SrCaMgS3 (#15) was studied in DFT (PBEsol), where its cell volume per atom equals 22.2 Å3/atom.
Zr8ZnCdGa2 (P422) was studied in OFR2, where its calculated band gap equals 0.00 eV.
CaYAu2Ga4 (#38) was studied in PET-OMat-S (machine-learned potential), where its G_VRH equals 38.40 GPa, its VRH Young's modulus equals 98.07 GPa, its ν_H equals 0.277, its aggregate compressional wave velocity V_P equals 3.849 km/s, its v_t (polycrystal) equals 2.138 km/s and its θ_D from the mean sound velocity equals 262.0 K.
TiVWCo (#44) was studied in HSEsol, where its density of electronic states g(E) within roughly 0.4 eV on either side of the Fermi level equals 0.398 states/eV per atom.
Within HSE06 hybrid DFT, SiSn (P-6m2) is found to have a calculated band gap of 0.67 eV.
Experimentally, TiRh3 (Pm-3m) has a volume of 13.96 Å³/atom (diffraction). Within PET-OMAD-S (machine-learned potential), TiRh3 (#221) is found to have a cell volume per atom of 13.7 Å3/atom.
Within BEEF-vdW, ordered Rb0.5Na0.5Mg0.25Zn0.75As (#42) is found to have a cell volume per atom of 26.5 Å3/atom.
Zr2Pd2LiAg (#38) was studied in PET-OMat-S (machine-learned potential) (remark: doubtful: the cell and its end members may not have kept one structure), where its enthalpy of mixing ΔH_mix from the I4mm end members ZrPdAg and ZrPdLi equals -8.079 meV/atom.
La2NiPd (#123) was studied in HSE06 hybrid DFT (remark: doubtful), where its average Fermi velocity equals 5.731 10⁵ m/s.
La3Zn2Ga (#123) was studied in PET-OMat-S (machine-learned potential), where its cell volume per atom equals 26.7 Å3/atom.
RbCdCl3 (#194) (+1.5% biaxial strain parallel to (10-10), zero out-of-plane strain) was studied in ωB97X, where its calculated band gap equals 9.61 eV.
Within PET-OMat-S (machine-learned potential), CrFe2Pd2 (#139) is found to have a C44 of 86.43 GPa, a ν_H of 0.335, an aggregate compressional wave velocity V_P of 5.248 km/s, a v_t (polycrystal) of 2.613 km/s and a θ_D from the mean sound velocity of 371.0 K.
CdSnSeTe (R-3m) was studied in PET-OMat-S (machine-learned potential), where its G_VRH equals 18.83 GPa, its VRH Young's modulus equals 49.75 GPa, its C11 equals 70.21 GPa, its C12 equals 33.86 GPa, its C13 equals 35.57 GPa and its C33 equals 66.06 GPa.
InAl2N3 (#164) (at a pressure of 6 GPa) was studied in r2SCAN meta-GGA (remark: without LO-TO splitting), where its highest Γ-point phonon frequency equals 750 cm⁻¹.
NaInZrF6 (#149) was studied in r2SCAN meta-GGA (remark: doubtful: two programs disagree under PBEsol), where its lattice parameter c equals 5.565 Å.
Within HSE06 hybrid DFT, V4SiC2S (#187) (same cell size and shape as Ti4SiC2S) is found to have a calculated band gap of 0.00 eV.